DFT results

With SCAN, we obtain for K$_{2}$Mn(SO$_{4}$)$_{2}$·2H$_{2}$O in P$\bar{1}$ (remark: in its own antiferromagnetic order) a magnetization M of 0.00 μB/atom.
Calculations on monoclinic chromium(II) sulfide with PBE+U (remark: in its own antiferromagnetic order) yield a magnetization M of 0.00 μB/atom.
Calculations on C15 YFe$_{2}$ in Fd$\bar{3}$m with rVV10 yield a magnetization M of 0.96 μB/atom. Experiment gives it a saturation moment per atom of 1 μB (10 K, saturation magnetisation).
Calculations on MnP-type chromium arsenide with PBEsol (remark: in its own antiferromagnetic order) yield a magnetization M of 0.00 μB/atom. Measurements on CrAs (zincblende, F-43m) find a saturation moment per atom of 1.5 μB (film, 300 K, epitaxial on GaAs(001), field in plane, SQUID magnetometry).
Calculations on L21 Ni$_{2}$NbAl with optB86b-vdW yield a magnetization M of 0.00 μB/atom.
Calculations on CeSn$_{3}$ in Pm$\bar{3}$m with HSEsol (remark: in its own antiferromagnetic order) yield a magnetization M of 0.00 μB/atom.
With HSEsol, we obtain for hcp Tm in P63/mmc (remark: 4f moments left out) a magnetization M of 0.64 μB/atom. When Tm (P63/mmc) is measured, the saturation moment per atom is 7.14 μB.
Calculations on hexagonal niobium disilicide with r2SCAN yield a magnetization M of 0.00 μB/atom.
Calculations on L12 Fe3Pt in Pm-3m with PBEsol (remark: in its own antiferromagnetic order) yield a magnetization M of 0.00 μB/atom. Experiment gives it a saturation moment per atom of 2.24 μB (Cu3Au type, 0 K, ordered state).
With BLYP, we obtain for copper metaborate CuB2O4 (remark: in its own antiferromagnetic order) a magnetization M of 0.00 μB/atom.
With HSEsol, we obtain for α′-NaV$_{2}$O$_{5}$ (remark: in its own antiferromagnetic order) a magnetization M of 0.00 μB/atom.
Calculations on LuCo$_{3}$ in R$\bar{3}$m with optB86b-vdW yield a magnetization M of 0.90 μB/atom.
Calculations on pyrite-type RhSe2 in Pa-3 with LDA yield a magnetization M of 0.00 μB/atom.
With LDA, we obtain for Cr3Si-type V$_{3}$Ge a magnetization M of 0.00 μB/atom.
Calculations on Cs$_{2}$AgF$_{4}$ in Cmce with r2SCAN+D4 yield a magnetization M of 0.14 μB/atom. Measurements on it find a saturation moment per atom of 0.1143 μB (K2NiF4-type layered perovskite, powder, 5 K, field-magnetization scan).
Calculations on CdCl2-type nickel(II) chloride in R$\bar{3}$m with PBE yield a magnetization M of 0.67 μB/atom.
Calculations on L21 Ni$_{2}$MnGa with r2SCAN yield a magnetization M of 1.19 μB/atom. Measurements on it find a saturation moment per atom of 1.04 μB (L21, spontaneous magnetisation at 4.2 or 5 K).
Calculations on titanium dibromide in P$\bar{3}$m1 with LAK (remark: in its own antiferromagnetic order) yield a magnetization M of 0.00 μB/atom.
Calculations on cubanite (CuFe2S3) in Pnma with PBEsol (remark: it relaxed far from the starting structure; in its own antiferromagnetic order) yield a magnetization M of 0.00 μB/atom.
Calculations on Zr$_{5}$Ge$_{3}$ in P6$_{3}$/mcm with revTPSS yield a magnetization M of 0.00 μB/atom.
Calculations on cubic Laves phase ZrFe$_{2}$ with rev-vdW-DF2 yield a magnetization M of 1.00 μB/atom. When ZrFe2 (Fd-3m) is measured, the saturation moment per atom is 1.153 μB (single crystal, 4.2 K, saturation magnetization).
Calculations on sphalerite-type copper(I) fluoride with r2SCANh yield a magnetization M of 0.00 μB/atom.
Calculations on Ti3SiC2 in P63/mmc with optB86b-vdW yield a magnetization M of 0.00 μB/atom.
With optB86b-vdW, we obtain for Cr$_{23}$C$_{6}$ in Fm$\bar{3}$m a magnetization M of 0.00 μB/atom.
Calculations on α-nickel(II) sulfide with BLYP (remark: in its own antiferromagnetic order) yield a magnetization M of 0.00 μB/atom.
Calculations on filled skutterudite CeRu4Sb12 with r2SCANh yield a magnetization M of 0.03 μB/atom.
Calculations on La$_{5}$Si$_{3}$ in I4/mcm with r2SCAN+D4 yield a magnetization M of 0.11 μB/atom.
Calculations on ferrite (iron) with BEEF-vdW yield a magnetization M of 2.32 μB/atom. Experiment gives it a saturation moment per atom of 2.22 μB (from saturation magnetisation).
With BEEF-vdW, we obtain for CdCl2-type cobalt(II) chloride a magnetization M of 1.00 μB/atom.
With vdW-DF-cx, we obtain for rock-salt europium selenide in Fm$\bar{3}$m a magnetization M of 3.48 μB/atom. When EuSe (Fm-3m) is measured, the saturation moment per atom is 3.35 μB (powder, saturation magnetization extrapolated to 0 K).
Calculations on perovskite KNiF3 in Pm-3m with r2SCAN+U (remark: in its own antiferromagnetic order) yield a magnetization M of 0.00 μB/atom.
With MS2, we obtain for C15 ZrCr$_{2}$ in Fd$\bar{3}$m a magnetization M of 0.00 μB/atom.